Computed values

rhombohedral GaAlO3 (space group R-3), neutral Al_{Ga} defect, 40-atom cell by HSE06@PBE -> calculated widest gap near the Fermi level 5.980 eV, calculated gap between filled and empty levels 5.980 eV [lab value: GaAlO3 (alloy, R-3c): band gap 6.45 eV (film, XPS energy-loss onset)]
orthorhombic RuRhCoAl3 (space group Amm2) by DFT-LDA -> density of states within about 0.2 eV of the Fermi level 0.285 states/eV per atom
wurtzite CdSe (space group P63mc), As substituting for Se, 1 in 18 by PET-OMat-S (machine-learned potential) -> substitution energy 1.6 eV
rhombohedral ThPb (space group R-3m) by r2SCAN meta-GGA -> density of states within about 0.2 eV of the Fermi level 0.754 states/eV per atom, mean Fermi velocity 5.143 10⁵ m/s
GaAl2N3 (space group Imm2), (010) surface, 4.7 Å film by MACE-MPA-0+D3(BJ) (machine-learned potential) -> surface energy 2.7 J/m²
cubic cobalt monogermanide (space group Pm-3m) by AM05 -> density of states within about 0.2 eV of the Fermi level 0.867 states/eV per atom, spin polarisation near the Fermi level -47.31 %, largest spin moment on one atom 0.625 μB
monoclinic ordered Si1.5Ge0.5C (space group P2_1), P_{Ge} defect, 1 in 4 by DFT (PBEsol) -> substitution energy -0.5 eV
monoclinic Ni3Sn2Sb2 (space group C2/m) by PET-OMat-S (machine-learned potential) -> formation energy -0.2 eV per atom
wurtzite cadmium sulfide (11-20) (space group P6_3mc), 10.3 Å film by PBE+D3 -> calculated band gap 1.8 eV [lab value: bulk CdS (P63mc): band gap 2.42 eV (bulk)]
orthorhombic ordered Hf0.25Zr0.25Ti0.5N (space group Pmmm), neutral V_{Hf} defect, 32-atom cell, from the pure elements by r2SCAN meta-GGA -> formation energy 3.5 eV
orthorhombic Al3As2Sb (100) (space group Imm2), 4.1 Å film by HSE06 hybrid DFT -> ionization potential 5.9 eV
trigonal ordered InSe0.5S0.5 (space group P3m1), free-standing 2D crystal, 3 layers by PBE+D3(BJ) -> cleavage energy 0.3 J/m²
tetragonal Ti2NbN3 (space group I4/mmm), Ta_{Nb} defect, 1 in 5 by DFT (PBE) -> density of states within about 0.4 eV of the Fermi level 0.412 states/eV per atom
ilmenite-type magnesium metastannate by HSE06@PBE -> calculated band gap 4.2 eV [lab value: MgSnO3 (phase not stated): optical gap 3.38 eV (film, direct allowed, spray-deposited from 1:1 Mg:Sn solution, annealed at 500 C, Tauc plot)]
orthorhombic ordered In0.25Al0.625Ga0.125As (space group Imm2) by r2SCAN meta-GGA -> calculated band gap 1.1 eV
Zr3TaC4 (space group Pm-3m) by DFT (PBEsol) -> density of states within about 0.4 eV of the Fermi level 0.239 states/eV per atom
dhcp cobalt (0001), 13.9 Å film by DFT (PBEsol) -> work function 5.1 eV [lab value: Co (hcp, P63/mmc): work function 5.1 eV ((0001) face, 300 K, photoemission)]
Zr2CN (space group R-3m), Cl substituting for C, 1 in 8 by DFT (PBEsol) -> substitution energy 0.8 eV
monoclinic ordered W0.5Mo0.5Si2 (space group C2/m) by PET-OMAD-S (machine-learned potential) -> volume 13 Å³ per atom
AuBr (space group P42/ncm), sheet, 2 layers by DFT-LDA -> electron affinity 3.9 eV
rhombohedral FeNiAs4 (space group R-3m), Ge_{As} defect (4-fold site), 1 in 16 by DFT (PBEsol) -> lattice constant a 4.087 Å, lattice constant c 19.35 Å, mean distance from the doped site to its 4 nearest neighbours 2.478 Å, change in volume per atom -0.406 %
rhombohedral Pb4SnTe5 (11-20) (space group R-3m), 6.8 Å film by r2SCAN meta-GGA -> mean distance to the nearest neighbour 3.081 Å, distance between the film's outermost nuclei 4.532 Å, shortest distance between two atoms 3.002 Å
HInO2 (space group Pmn21), (100) surface, 16.7 Å film by DFT (PBE) -> ionization potential 6.4 eV
monoclinic Ru2Pt (110) (space group C2/m), 5.2 Å film by DFT (PBEsol) -> work function 4.8 eV